Computed values

HSE06+D3(BJ) gives an As_Se center (site 4 of 4) in VMo2NbSe8 [P-6m2] (on 1 of 24 sublattice sites) a largest spin moment on one atom of 1.202 μB.

HSEsol gives a (100)-oriented surface of NaCaClBr2 [Cmcm] (film 8.2 angstroms in thickness) a theoretical smallest direct gap of 4.661 eV.

MS1 predicts that a (001)-oriented surface of MoNi2 [Cmcm] (film 8.3 angstroms in thickness) (remark: doubtful: it includes the strain energy of another functional's geometry) has a surface energy of 2.49 J/m².

HSE06 predicts that Sr3MnSnO7 [I4mm] (remark: not the ground state) has a largest spin moment on one atom of 2.743 μB.

LDA gives Ba5Se3STe [Cm] (remark: doubtful: it includes the strain energy of another functional's geometry) a formation energy of -2.18 eV per atom.

PBEsol predicts that a (11-20) film of LaScNi2Si2 (about 8 Å thick (on the ordered crystal's own axes)) has a density of states within about 0.2 eV of the Fermi level of 0.663 states/eV per atom.

PBEsol gives Ir3Ge [I4/mcm] an elastic constant C33 of 499.6 GPa, an elastic constant C44 of 112.6 GPa, a Poisson's ratio (Hill average) of 0.324, a longitudinal speed of sound in a polycrystal of 5.006 km/s, a transverse speed of sound in a polycrystal of 2.555 km/s and an elastic Debye temperature of 352.6 K.

HSE06 gives a (100)-oriented surface of YAgSnTe3 [P21/m] (film 8.5 angstroms in thickness) an ionization potential of 4.58 eV.

r2SCAN gives a (010)-oriented surface of TiMo3 [P21/m] (film 6.6 angstroms in thickness) a density of states within about 0.2 eV of the Fermi level of 0.967 states/eV per atom.

SOGGA predicts that a (0001)-oriented film of Mn2Ga2Si (thickness: approx. 10 Å, indexing: ordered cell) has a net magnetic moment of 0.78 μB per atom.

optB88-vdW gives a neutral W vacancy (site 1 of 5) in W5Mo3 [Pmm2] (32-atom cell, W-rich) (remark: doubtful: it includes the strain energy of another functional's geometry) a formation energy of 2.99 eV.

PBEsol predicts that NbMn [Pm-3m] has a volume of 13.9 Å³ per atom.

BEEF-vdW gives Rb substituting for Ba in Ba2Pt6GaGe [R-3m] (1 in 6) a density of states within about 0.4 eV of the Fermi level of 0.393 states/eV per atom.

HISS gives a (100)-oriented film of IrNi4 (film thickness ~8 Å, {310}-oriented with respect to the parent cubic axes, Pt in place of the outermost Ni) a theoretical band gap of 0.00 eV.

mTASK predicts that BeZnS2 [Cm] has a hole mass (harmonic mean over directions) of 0.520 m_e.

MACE-MPA-0 (machine-learned potential) predicts that a (010)-oriented surface of Ta3Nb2Fe [Cmmm] (film 13.5 angstroms in thickness) has a surface energy of 2.35 J/m².

PBEsol gives an Er_Lu center (site 1 of 4) in Sr3Lu4O9 [R3] (on 1 of 8 sublattice sites) a net spin moment of the cell of 3 μB and a largest spin moment on one atom of 2.858 μB.

SevenNet-0 (machine-learned potential) predicts that MgHgZnTe3 [Cm] has a lowest optical phonon at the zone centre (negative if imaginary) of 31.92 cm⁻¹.

r2SCAN+rVV10 predicts that a Vac_V⁰ center in Tl2VF6 [Fm-3m] (supercell size: 36 atoms) has a density of states within about 0.4 eV of the Fermi level of 0.362 states/eV per atom, a spin polarisation near the Fermi level of -11.85 %, a net spin moment of the cell of 0.768 μB and a largest spin moment on one atom of 0.042 μB.

mBEEF gives CoSi [R-3m] a volume of 10.4 Å³ per atom.

GAM predicts that zircon-type TmVO4 has a largest spin moment on one atom of 1.661 μB.

PBEsol gives Mg4La5Al [P4/mmm] a lowest optical phonon at the zone centre (negative if imaginary) of 44.79 cm⁻¹.

r2SCAN predicts that the (110) surface of Cs2KInCl6 [Fm-3m] (11.5 Å film) has a surface energy of 0.20 J/m².

r2SCAN+SOC predicts that a Bi_P center (site 3 of 5) in ordered NbAs0.125P0.875 [Amm2] (on 1 of 14 sublattice sites) (remark: doubtful: it includes the strain energy of another functional's geometry) has a substitution energy of 3.91 eV.

PBEsol gives the (100) surface of NiCu2Si [I-4m2] (3.6 Å film) (remark: doubtful) a density of states within about 0.2 eV of the Fermi level of 0.440 states/eV per atom.

vdW-DF-cx predicts that the (100) surface of Co4Ni3 [Immm] (6.1 Å film) has a theoretical band gap of 0.00 eV.

HSE06 gives a Zr_Hf⁰ center in ordered Hf0.5Zr0.5Ge [R-3m] (28-site supercell, all Δμ = 0 relative to the elemental phases) (remark: doubtful: it includes the strain energy of another functional's geometry) a formation energy of -0.36 eV.

PBEsol gives a neutral Cr vacancy in Hf4CrN5 [R-3m] (40-atom cell) (remark: doubtful) a net spin moment of the cell of 5.25 μB.

PBEsol gives a (100)-oriented film of Pd5Ni7 (approximately 12 Å in thickness, {10-12}-oriented in the parent hexagonal frame, germanium in place of the outermost palladium) a theoretical band gap of 0.00 eV.

HSE06+D3(BJ) gives Sn substituting for Bi (site 2 of 2) in Ag2Bi2O2SSe [P4mm] (1 in 8) (remark: doubtful: it includes the strain energy of another functional's geometry) a substitution energy of 0.55 eV.

HSE06 gives a Ni_Li center in cation-ordered rock-salt Li3NbO4 (on 1 of 12 sublattice sites) a theoretical gap between filled and empty levels of 1.830 eV, a net spin moment of the cell of 1 μB and a largest spin moment on one atom of 0.970 μB.

HSE12s gives a (100)-oriented surface of ordered Cd0.8Hg0.2Te [I-4m2] (film 9.2 angstroms in thickness) a theoretical smallest direct gap of 1.931 eV. In experiments on bulk Cd0.8Hg0.2Te (alloy, F-43m), the band gap is 1.05 eV (300 K, optical transmission).